Crystal  Space group  Case  expt.  Theory  Remark  Result
Ni  Fm-3m  +1.5% biaxial strain in the (001) plane, other dimensions held  unstrained Ni (Fm-3m): ordered moment = 0.6 μB (for Ni, reduced to saturation at 0 K)  r²SCAN  -  DOS within ~0.2 eV of E_F 1.350 states/eV per atom; Fermi velocity averaged over the Fermi surface 3.267 10⁵ m/s; spin polarization near the Fermi level -78.21 %; largest local magnetic moment (spin contribution) 0.754 μB
Ni₂TaSi  No. 99  -  -  PET-OMat-S (machine-learned potential)  without LO-TO splitting  top zone-centre optical mode 322 1/cm
AlGaP₂  No. 115  -1.5% uniaxial strain along [110]  -  GGA-PBE  -  lowest optical phonon frequency at Γ (imaginary shown as negative) 121.6 1/cm
Li₄BaMgSi₂  No. 25  -  -  GGA-PBEsol  doubtful: the average over energy may be far from the value at the Fermi level itself, and can even change the other way  DOS within ~0.2 eV of E_F 0.165 states/eV per atom